Calculated properties

formula & symmetry & case & method & remark & result & experiment \\
\hline
CsTlGe2Cl6 & P4/mmm & - & GW (G0W0@PBE) & - & computed bandgap energy 1.11 eV & - \\
GeSi2O6 & C222 & -0.5% biaxial strain in the (001) plane & PBE & doubtful & harmonic average of the effective mass of holes over crystal directions 2.890 m_e & - \\
Ta3VS10 & Amm2 & - & PBEsol & - & ΔE$_{f}$ -0.56 eV atom⁻¹ & - \\
InS & - & nanosheet, +0.8% biaxial strain in its plane & HSE06 & - & CBM depth below vacuum 4.11 eV & - \\
WMoO6 & P4cc & -0.5% biaxial strain in the (100) plane & PBEsol & without LO-TO splitting & highest optical phonon frequency at Γ 1037 cm^-1 & - \\
InN & - & - & MACE-MPA-0 (machine-learned potential) & - & ΔE$_{f}$ 0.03 eV atom⁻¹ & formation enthalpy -21 kJ/mol (wurtzite, 298 K) \\
ordered In$_{0.5}$Ga$_{0.5}$Se & - & nanosheet, +3.2% uniaxial strain along a shortest lattice vector, other dimensions held & PBEsol & - & energy difference ΔE with respect to the unstrained lattice 6.280 meV atom⁻¹; uniaxial stress (tension positive) 1.777 N/m & - \\
anatase TiO$_{2}$ & - & +1% uniaxial strain along [110] & PBEsol & - & softest optical mode frequency at q = 0 (negative if unstable) 131.9 cm^-1 & - \\
Ru3Co2Ni & P-3m1 & on the lattice of Fe3Co2Ni & PBE & - & near-Fermi-level density of states (DOS, window half-width ≈ 0.2 eV) 1.288 states/eV per atom; spin polarization near the Fermi level -34.85 %; highest spin magnetic moment among all atomic sites 1.165 μB & - \\
dolomite-type MgB$_{2}$SnO$_{6}$ & - & - & PBE & - & calculated density 4.356 g/cc; average distance from each atom to its closest neighbor 1.533 Å; lattice parameter a 4.766 Å; lattice parameter c 15.15 Å; mean bond length between the Mg site and its 6 nearest neighbours 2.133 Å & a = 4.707, c = 14.93 Å (diffraction) \\
Ru$_{6}$Ir & P-3m1 & +0.8% biaxial strain in the (10-10) plane & GFN1-xTB (tight binding) & - & V/N 14.4 Å3/atom & - \\
Ge3Si8C & Cm & -3% uniaxial strain along [100] & r2SCAN & - & V/N 19.5 Å3/atom & - \\
L21 MnNi$_{2}$Si & - & - & PBE & doubtful: the average over energy may be far from the value at the Fermi level itself, and can even change the other way & near-Fermi-level density of states (DOS, window half-width ≈ 0.4 eV) 0.641 states/eV per atom & - \\
In$_{2}$Al$_{4}$NSb$_{5}$ & P3m1 & at 4.5 GPa & PBEsol & - & V/N 25.6 Å3/atom & - \\
NbNi$_{4}$Sn & F-43m & on the lattice of ZrNi4Sn & r2SCAN & - & magnetic moment 0.19 Bohr magnetons per atom & - \\
AlScO3 & P3m1 & - & PBE & - & computed bandgap energy 3.63 eV & - \\
SnSi$_{2}$C$_{3}$ & Cm & +0.75% biaxial strain in the (001) plane & PET-OMat-S (machine-learned potential) & - & V/N 12.5 Å3/atom & - \\
Ta$_{4}$Co$_{7}$Cu & C2/m & -1% biaxial strain in the (100) plane & PBE & - & near-Fermi-level density of states (DOS, window half-width ≈ 0.4 eV) 1.344 states/eV per atom & - \\
Cs2HgO2 & I4/mmm & +2% biaxial strain in the (001) plane, other dimensions held & PBE0@PBE & - & computed minimum vertical band gap 4.306 eV & - \\
FePdNi & Imm2 & -3% uniaxial strain along [010] & r2SCAN & - & magnetic moment 1.35 Bohr magnetons per atom & - \\
VNiSi & F-43m & - & SevenNet-0 (machine-learned potential) & - & V/N 13.6 Å3/atom & - \\
NiCu & P-6m2 & - & LDA & doubtful & V/N 10.4 Å3/atom & - \\
InAl$_{2}$P$_{3}$ & P3m1 & on the lattice of InAl2As3 & GW (G0W0@LDA) & - & computed minimum vertical band gap 1.715 eV & - \\
CuZr & R-3m & - & SCAN & doubtful: it includes the strain energy of another functional's geometry & ΔE$_{f}$ 0.19 eV atom⁻¹ & - \\
Ge$_{2}$SnTiO$_{6}$ & Amm2 & - & PBE & - & ΔE$_{f}$ -1.71 eV atom⁻¹ & - \\
ZrV$_{4}$Nb$_{3}$N$_{8}$ & R3m & at 10 GPa & LDA & - & V/N 9.2 Å3/atom & - \\
Sr$_{2}$ZnN$_{2}$ & I4/mmm & +1% biaxial strain in the (001) plane & PBEsol & without LO-TO splitting & highest optical phonon frequency at Γ 667 cm^-1 & - \\
SnHfO$_{4}$ & Cmmm & on the lattice of SnGeO4 & PBE & - & average distance from each atom to its closest neighbor 1.997 Å; mean bond length between the Hf site and its 6 nearest neighbours 2.013 Å & - \\
ordered In$_{0.25}$Ga$_{0.25}$Al$_{0.5}$As$_{0.5}$Sb$_{0.5}$ & Pm & - & HSE03 & doubtful: the step to a band edge, which was taken from another method's bands, may not hold here & computed bandgap energy 0.00 eV & - \\
ordered Ta$_{0.5}$Nb$_{0.5}$W & F-43m & - & LDA & - & near-Fermi-level density of states (DOS, window half-width ≈ 0.2 eV) 0.667 states/eV per atom; mean Fermi velocity ⟨v$_{F}$⟩ 7.207 10⁵ m/s & - \\
cubic ZrO$_{2}$ & Fm-3m & - & TPSS & - & harmonic average of the effective mass of holes over crystal directions 0.710 m_e & - \\
Na$_{4}$PtPd & R-3m & - & PBEsol & - & V/N 25.7 Å3/atom & - \\